Benchmark for Zr3O (R-3c)

Lattice constant c: calculated: GGA-PBE 15.63 Å; GGA-PBEsol 15.45 Å; r²SCAN 15.58 Å | expt.: 15.592 Å (diffraction)
Lattice constant a: calculated: GGA-PBE 5.659 Å; r²SCAN 5.657 Å; GGA-PBEsol 5.592 Å | expt.: 5.63 Å (diffraction)
Volume: calculated: rev-vdW-DF2 17.77 Å³/atom; DFT-LDA 17.07 Å³/atom; GGA-PBEsol 17.43 Å³/atom; PET-OMat-S (machine-learned potential) 18.03 Å³/atom; SG4 17.49 Å³/atom; r²SCAN+D3(BJ)-ATM 17.82 Å³/atom; GGA-PBE 18.06 Å³/atom; HSE 17.83 Å³/atom; SevenNet-l3i5 (machine-learned potential) 18.2 Å³/atom; rSCAN 17.94 Å³/atom; r²SCAN 17.99 Å³/atom; MS0 17.95 Å³/atom; PET-MAD-S 1.6 (machine-learned potential) 18.01 Å³/atom; r²SCAN+SOC 17.99 Å³/atom | expt.: 17.83 Å³/atom (diffraction)